{"compound": "PtCo3Al4", "space_group": "P4/mmm", "method": "HSE06 hybrid DFT", "remark": "without LO-TO splitting", "highest zone-center phonon [cm⁻¹]": 437}
{"compound": "YAu4", "space_group": "I4/mmm", "method": "DFT (PBEsol)", "remark": "without LO-TO splitting", "highest zone-center phonon [cm⁻¹]": 183}
{"compound": "hcp Ru", "system": "uniaxially strained by -1.5% along [0001]", "method": "DFT (PBEsol)", "remark": "without LO-TO splitting", "highest zone-center phonon [cm⁻¹]": 288}
{"compound": "TiMo2Si2C5", "space_group": "R3m", "system": "(0001) in-plane biaxial strain of +1%", "method": "DFT (PBEsol)", "remark": "without LO-TO splitting", "highest zone-center phonon [cm⁻¹]": 764}
{"compound": "VTaP2", "space_group": "P-3m1", "system": "constrained to the VWP2 lattice", "method": "PET-OMat-S (machine-learned potential)", "remark": "without LO-TO splitting", "highest zone-center phonon [cm⁻¹]": 490}
{"compound": "LiNbPtCd", "space_group": "F-43m", "method": "DFT-LDA", "remark": "without LO-TO splitting", "highest zone-center phonon [cm⁻¹]": 416}
{"compound": "VRhSn", "space_group": "F-43m", "method": "PET-MAD-S 1.6+D3(BJ) (machine-learned potential)", "remark": "without LO-TO splitting", "highest zone-center phonon [cm⁻¹]": 231}
{"compound": "C40 WSi2", "system": "uniaxially strained by +1.6% along [11-20]", "method": "N12", "remark": "without LO-TO splitting", "highest zone-center phonon [cm⁻¹]": 417, "experiment": "WSi2 (I4/mmm): highest zone-centre phonon 450 cm⁻¹ (film, Raman scattering)"}
{"compound": "tetragonal zircon BiVO4", "system": "(001) in-plane biaxial strain of +2.25%", "method": "PET-OMAD-S (machine-learned potential)", "remark": "without LO-TO splitting", "highest zone-center phonon [cm⁻¹]": 830, "experiment": "unstrained BiVO4 (I41/amd): highest zone-centre phonon 858 cm⁻¹ (Raman)"}
{"compound": "BaPbZr2O6", "space_group": "Imm2", "method": "r2SCAN meta-GGA", "remark": "without LO-TO splitting", "highest zone-center phonon [cm⁻¹]": 795}
{"compound": "Hf2ZrGa3", "space_group": "Cmmm", "method": "DFT (PBEsol)", "remark": "without LO-TO splitting", "highest zone-center phonon [cm⁻¹]": 222}
{"compound": "CrIr3", "space_group": "Pm-3m", "method": "HSEsol", "remark": "without LO-TO splitting", "highest zone-center phonon [cm⁻¹]": 221}